DFT results

compound  symmetry  case  functional  remark  result  lab value
Co2ZrSi2  No. 139  -  DFT-PBEsol  -  density of states within about 0.2 eV of the Fermi level 0.506 states/eV per atom; shear modulus (Hill average) 119.0 GPa; Young's modulus (Hill average) 298.0 GPa; elastic constant C11 332.1 GPa; elastic constant C12 131.8 GPa; elastic constant C13 131.9 GPa  -
ZrNbC  No. 164  at 2.5 gigapascals  r2SCAN+rVV10  -  density of states within about 0.4 eV of the Fermi level 0.643 states/eV per atom  -
Cu5Fe  Cmmm  -  DFT-r2SCAN  -  energy of formation 0.11 eV/atom  -
MgCoIrSn  No. 216  -  DFT-PBEsol  -  net moment 0.08 μB/atom  -
SnCl2  P63mc  -  r2SCAN+rVV10  -  volume 29.2 Å³/atom  SnCl2 (Pnma): volume = 26.49 Å³/atom (diffraction)
Pd5Mn2Sb  No. 139  -  DFT-r2SCAN  not the ground state  volume 15.6 Å³/atom  -
C6H5NO3  P21/m  -  r2SCAN+D3(BJ)  -  mean electron mass 2.26 m_e  -
Mg2CdSnSe4  No. 47  -  DFT-PBEsol  -  volume 22.6 Å³/atom  -
Hf2Ge  No. 140  [110] axis strained by +3%, remaining dimensions unchanged  vdW-DF3-opt1  -  density of states within about 0.2 eV of the Fermi level 0.426 states/eV per atom; uniaxial stress, positive in tension 6.983 GPa  -
LiAg2SbSe4  No. 82  -  SOGGA  -  volume 25.5 Å³/atom  -
Hf3FeCo2  P4/mmm  -  DFT-PBEsol  -  density of states within about 0.2 eV of the Fermi level 0.868 states/eV per atom; spin polarisation near the Fermi level 8.28 %; largest spin moment on one atom 0.565 μB  -
calcium metavanadate (CaV2O6)  No. 123  -  SevenNet-l3i5 (machine-learned potential)  without LO-TO splitting  top optical phonon 721 cm-1  CaV2O6 (C2/m): highest zone-centre phonon = 958 cm⁻¹ (powder, Raman spectroscopy)
LuSiO  No. 166  -  SevenNet-l3i5 (machine-learned potential)  -  volume 16.0 Å³/atom  -
Ge6H16O4P2  No. 2  -  rVV10  -  lowest optical phonon at the zone centre (negative if imaginary) 33.05 cm⁻¹  -
In2Ga5PSb6  R3m  +1.2% uniaxial strain along [0001]  CHGNet 0.3.0+D3(BJ) (machine-learned potential)  doubtful: it relaxed to a cell whose proportions differ from the given one's by over 8%  volume 28.3 Å³/atom  -
MoRuCoSi3  No. 25  -  vdW-DF-cx  -  density of states within about 0.2 eV of the Fermi level 0.477 states/eV per atom  -